According to PET-OMat-S (machine-learned potential), ZnCoO2 in No. 156 (remark: not the ground state; without LO-TO splitting) has a highest-frequency Γ mode without LO–TO splitting of 517 cm⁻¹.

At the LDA level, HgNiAsBr in No. 156 shows a mean density of states in a window of roughly ±0.2 eV centred on EF of 0.295 states/eV per atom and a mean Fermi velocity ⟨vF⟩ of 5.983 10⁵ m/s.

According to r²SCAN, Be2Ge in No. 225 has a density of 3.917 g cm⁻³, a mean NN distance of 2.320 angstrom, a unit cell dimension a of 5.357 angstrom and a mean bond length between the Ge site and its 8 nearest neighbours of 2.320 angstrom.

According to PBEsol, TiC2O6 in C2 (remark: without LO-TO splitting) has a highest-frequency Γ mode without LO–TO splitting of 1161 cm⁻¹.

Experiment gives SiC (3C, F-43m) a smallest direct gap of 6.0 eV (298 K). At the LDA level, 2H-SiC (hexagonal wurtzite as starting point) shows a calculated lowest direct band-gap energy E_dir of 3.878 eV.

In the lab, unstrained C (P63/mmc) shows a volume of 5.66 Å³/atom (diffraction). At the RPBE level, hexagonal diamond (C) (-4.5% biaxial strain parallel to (10-10)) shows a V/N of 5.3 A^3/atom.

According to r²SCAN, TaK2SbO6 in No. 123 (uniaxial [110] strain of +3%) (remark: doubtful) has a hole conductivity effective mass (directional harmonic mean) of 1.225 m₀.

At the PET-OMat-S (machine-learned potential) level, ReW2Ta in No. 216 shows a V/N of 16.3 A^3/atom.

At the r²SCAN level, Li2AgSn in F-43m (remark: without LO-TO splitting) shows a highest-frequency Γ mode without LO–TO splitting of 334 cm⁻¹.

According to r²SCAN, a nanosheet of TiZrS2Se2 (uniaxially strained by +2% along a shortest lattice vector, transverse dimensions unchanged) (remark: doubtful) has an electron affinity of 5.46 eV.

At the PET-OMat-S (machine-learned potential) level, parascandolaite (MgKF3) (uniaxial [110] strain of -1.5%) shows an energy difference ΔE with respect to the unstrained lattice of 1.028 meV atom⁻¹ and a uniaxial stress (tension positive) of -1.658 GPa.

At the HSE06 level, HfZr2SiO8 in C222 shows a calculated lowest direct band-gap energy E_dir of 5.026 eV.

According to SevenNet-l3i5 (machine-learned potential), AlInSc2O6 in No. 187 has a V/N of 12.0 A^3/atom.

According to PBEsol, Cd2CaN2 in I4/mmm has a density of 6.066 g cm⁻³, a mean NN distance of 2.273 angstrom, a unit cell dimension a of 3.392 angstrom, a c lattice constant of 13.94 angstrom and a mean bond length between the Ca site and its 2 nearest neighbours of 2.240 angstrom.

At the PW91 level, PdPt6Li in No. 123 shows a mean density of states in a window of roughly ±0.2 eV centred on EF of 1.065 states/eV per atom.

According to SevenNet-0+D3(BJ) (machine-learned potential), gamma-Li3AsO4 in Pnma (+0.75% biaxial strain in the (001) plane) has a V/N of 10.9 A^3/atom.

According to PBEsol, Sr2HfZrO6 in P4/mmm has a V/N of 13.9 A^3/atom.

At the PBEsol level, Sn2PtLu in No. 123 shows a heat of formation of -0.63 eV per atom.

According to PBE+U, In7EuK2 in No. 63 has a V/N of 31.2 A^3/atom.

At the PBEsol level, LuLaO3 in No. 167 shows a hole conductivity effective mass (directional harmonic mean) of 0.907 m₀.

According to PET-MAD-S 1.6 (machine-learned potential), AlInSb2 in No. 115 has a GH of 22.54 GPa, a polycrystalline Young's modulus (Hill) of 58.17 GPa, a single-crystal elastic constant C11 of 81.46 GPa, a single-crystal elastic constant C12 of 21.85 GPa, a single-crystal elastic constant C13 of 36.14 GPa and a single-crystal elastic constant C33 of 65.63 GPa.

According to PBEsol, Ga2AgZr6 in No. 189 has a heat of formation of -0.29 eV per atom.

According to PET-OMat-S+D3(BJ) (machine-learned potential), Sc4Y3N7 in No. 12 (remark: without LO-TO splitting) has a highest-frequency Γ mode without LO–TO splitting of 625 cm⁻¹.

According to r²SCAN, Ti3Ta3Al2C4 in P-3m1 (+1.5% shear strain between [1-100] and [0001]) has a mean density of states in a window of roughly ±0.4 eV centred on EF of 0.293 states/eV per atom.

According to PET-OMat-S (machine-learned potential), In7P5As2 in No. 44 (Imm2 chemical order, 48% hetero-pairs) has a ΔE relative to the Imm2 ordered structure (29% unlike pairs) of -0.256 meV atom⁻¹.

At the RPBE level, Zr3BaO6 in No. 123 shows a mean density of states in a window of roughly ±0.2 eV centred on EF of 0.534 states/eV per atom.

At the revPBE level, Pb2TiSnO6 in I4mm (+1% biaxial strain in the (001) plane) shows a CBM effective mass of 0.85 m₀.

At the PBEsol level, GeZnTe2 in No. 140 (constrained to the SnZnTe2 lattice) shows a mean NN distance of 2.907 angstrom and a mean bond length between the Ge site and its 4 nearest neighbours of 2.780 angstrom.

According to PBE, a nanosheet of SnTiS4 (uniaxially strained by +3% along a shortest lattice vector) has a calculated lowest direct band-gap energy E_dir of 0.597 eV.

According to SevenNet-0 (machine-learned potential), TaCsSe3 in No. 186 has a heat of formation of -1.01 eV per atom.

According to PET-OMAD-S (machine-learned potential), Al4CuRh in No. 97 (uniaxial [001] strain of -2%) has a V/N of 14.7 A^3/atom.

At the r²SCAN level, BiCd2 in No. 194 (at 6 GPa) shows a mean density of states in a window of roughly ±0.2 eV centred on EF of 0.387 states/eV per atom.